We ran PET-OMAD-S (machine-learned potential) on tetragonal HgS in P42/mnm and found that its atomic volume is 26.6 Å³/atom. As measured, HgS (F-43m) has a volume of 25.05 Å³/atom (diffraction). When the (001) surface of orthorhombic AlBiO3 in Pcca (9.8 Å slab) is calculated with r2SCAN+D4, the electron affinity χ is 3.35 eV. We ran DFT (LDA) on the (001) surface of ZrCoSi in Pnma (7.0 Å film) and found that its density of states N(E) averaged over approximately EF ± 0.2 eV is 1.014 states/eV per atom. When the (11-20) surface of beta-SrCN2 (7.9 Å slab) is calculated with DFT-HSE06, the calculated VBM–CBM gap is 3.53 eV. When the (10-11) surface of rhombohedral Sn4AgNi2 in R-3m (10.9 Å slab) is calculated with HSE12s, the density of states N(E) averaged over approximately EF ± 0.2 eV is 0.338 states/eV per atom. We ran r2SCAN-L on D019 GaMn3 (remark: not the ground state) and found that its density of states N(E) averaged over approximately EF ± 0.4 eV is 0.875 states/eV per atom, its spin polarization around the Fermi energy is -36.62 % and its maximum local spin moment is 3.339 μB. Experimentally, it has an ordered moment of 2.4 μB (D0_19, for Mn). We ran DFT-PBEsol on tetragonal Ga2GeTe in I-42d and found that its lowest optical phonon frequency at Γ (imaginary shown as negative) is 53.65 cm⁻¹. When a neutral Cd vacancy (next to 4 Te) in Cd5S2Te3 in Imm2 (30-atom cell, from the pure elements) is calculated with DFT-r2SCAN, the E_form is 2.84 eV. When ZrTiPt10 in C2/m is calculated with DFT-PBEsol, the density of states N(E) averaged over approximately EF ± 0.4 eV is 0.777 states/eV per atom and the mixing enthalpy with respect to Cmmm TiPt5 and Cmmm ZrPt5 is 7.237 meV atom⁻¹. When Au_Ir in cubic PtIrMo6 in Pm-3 (1 in every 4 substituted) is calculated with DFT-r2SCAN, the substitutional energy is 0.99 eV. When Cu_Ir in tetragonal PtIr in P4/nmm (1 in every 16 substituted) is calculated with DFT-PBEsol, the substitutional energy is 0.11 eV. We ran DFT-r2SCAN on the (100) surface of orthorhombic Pd2Ge3 in Pnma (8.4 Å slab) and found that its work function φ is 4.84 eV. When Pb_Zr in monoclinic TaTi2ZrN4 in P2/m (1 in every 4 substituted) is calculated with DFT-r2SCAN, the a-axis length is 5.390 Å, the unit-cell edge length b is 3.109 Å, the unit-cell edge length c is 5.416 Å, the average of the 6 shortest interatomic distances from the doping site is 2.390 Å and the lattice volume change on a per-atom basis is 2.876 %. When TaAg in Pm-3m is calculated with WC, the ΔE_mix vs. Im-3m Ta and Im-3m Ag is 580.6 meV atom⁻¹. We ran DFT-PBEsol on C_i^0 in tetragonal Bi2SnY4 in I-42d (28-atom host supercell) and found that its density of states N(E) averaged over approximately EF ± 0.4 eV is 0.708 states/eV per atom. We ran DFT-PBEsol on Ag_W in tetragonal V2WO6 in P42/mnm (1 in every 4 substituted) and found that its substitutional energy is 3.87 eV. When the (110) surface of cubic Ni2LiSi in Fm-3m (3.9 Å slab) is calculated with HISS (remark: doubtful: it includes the strain energy of another functional's geometry), the surface energy is 1.14 J m-2. When monoclinic Sn4In4Cd in Cm is calculated with SevenNet-0 (machine-learned potential) (remark: doubtful: the cell and its end members may not have kept one structure), the mixing enthalpy with respect to I4/mmm CdIn8 and I4/mmm CdSn8 is -13.27 meV atom⁻¹. We ran HSE12s on the (110) surface of tetragonal Zn5Ag4Pd in P4/mmm (8.8 Å slab) and found that its calculated VBM–CBM gap is 0.00 eV. When the (110) surface of tetragonal SnWV in I4/mmm (8.9 Å slab) is calculated with DFT-HSE06, the calculated VBM–CBM gap is 0.00 eV. We ran DFT-r2SCAN on orthorhombic SnAuBa in Imm2 and found that its calculated VBM–CBM gap is 0.00 eV. When orthorhombic BiCu2SbS2F4 in Amm2 is calculated with WC, the calculated VBM–CBM gap is 1.90 eV. When the (110) surface of Ti4MnIr in P4/mmm (8.5 Å film) is calculated with MACE-MPA-0 (machine-learned potential), the surface energy is 1.96 J m-2. When the (001) surface of tetragonal CrBr2 in P42/mnm (9.4 Å slab) is calculated with r2SCAN+rVV10, the surface energy is 0.65 J m-2.